PBEsol predicts that Ag2Y [I4/mmm] has a mean atomic volume of 21 Å³ per atom.
OFR2 predicts that Pt8WMo [P4/m] has a mean atomic volume of 15 Å³ per atom.
MACE-MPA-0 (machine-learned potential) predicts that Al3Zn [Cmmm] has a mean atomic volume of 16 Å³ per atom.
r2SCAN gives Cd2SbI [I-42d] a mean atomic volume of 38 Å³ per atom.
optB88-vdW gives MoTi2GeSi5 [C2] a mean atomic volume of 14 Å³ per atom.
PBEsol gives Cs3SO4F [P-43m] a mean atomic volume of 23 Å³ per atom.
Stillinger-Weber (force field) gives CdZnS2 [Pmc21] a mean atomic volume of 22 Å³ per atom.
PET-OMAD-S (machine-learned potential) predicts that In2AlBAs4 [Amm2] (at 4 GPa) has a mean atomic volume of 22 Å³ per atom.
HSE06 predicts that TiGaSi [Cmcm] has a mean atomic volume of 15 Å³ per atom.
r2SCAN gives Ti4CN [I-4m2] a mean atomic volume of 13 Å³ per atom.
PBEsol predicts that NiSr2BaS2O2 [P1] has a mean atomic volume of 22 Å³ per atom.
PBEsol gives HfTaSi2 [P4/mmm] a mean atomic volume of 16 Å³ per atom.
r2SCAN predicts that ZnCuAgSiS4 [I-4] has a mean atomic volume of 19 Å³ per atom.
r2SCAN+D3(BJ) gives solid hydrogen peroxide (HO) (at 8 GPa) a mean atomic volume of 6 Å³ per atom. In the lab, HO (P41212) at ambient pressure shows a volume of 8.24 Å³/atom (diffraction).
r2SCAN gives ZnMgCd4Se5Te [Cm] a mean atomic volume of 28 Å³ per atom.
r2SCAN gives CuSrSb [P-6m2] a mean atomic volume of 26 Å³ per atom.
r2SCAN predicts that ZnPtMg4Ge2 [P-6m2] has a mean atomic volume of 18 Å³ per atom.
HSE12s predicts that GaCuIrMg [F-43m] has a mean atomic volume of 14 Å³ per atom.
rVV10 gives elemental selenium [C2/m] (at 4 GPa) a mean atomic volume of 24 Å³ per atom. In experiments on Se (P21/c) at ambient pressure, the volume is 28.47 Å³/atom (173 K, diffraction).
LDA predicts that ZrTiAs [I4/mmm] has a mean atomic volume of 17 Å³ per atom.
r2SCAN predicts that La2Ge2Te [R-3m] has a mean atomic volume of 28 Å³ per atom.
AM05 gives Zr3N2 [R-3m] (at 1.5 GPa) a mean atomic volume of 14 Å³ per atom.
r2SCAN gives AlFeHfMo [P4mm] a mean atomic volume of 16 Å³ per atom.
LDA gives YScSbAsO8 [I-4m2] a mean atomic volume of 13 Å³ per atom.
rVV10 predicts that SnSSe [P21/m] has a mean atomic volume of 25 Å³ per atom.
r2SCAN gives GaInSc2N4 [Cmmm] (+2.4% biaxial strain in the (100) plane) a mean atomic volume of 12 Å³ per atom.
r2SCAN gives GeSi3 [Pmn21] a mean atomic volume of 21 Å³ per atom.
PBEsol gives RbAsTe2 [R3m] a mean atomic volume of 33 Å³ per atom.
HSE06 predicts that Hg3BeS4 [P-43m] has a mean atomic volume of 22 Å³ per atom.
HSE06 gives CsCl-type barium monotelluride (at 1.5 GPa) a mean atomic volume of 36 Å³ per atom. When BaTe (Fm-3m) at ambient pressure is measured, the volume is 42.62 Å³/atom (diffraction).
r2SCAN predicts that Ir2Ti2Ca [I4/mmm] has a mean atomic volume of 19 Å³ per atom.
r2SCAN predicts that ScCdGaAl [Pmmm] has a mean atomic volume of 18 Å³ per atom.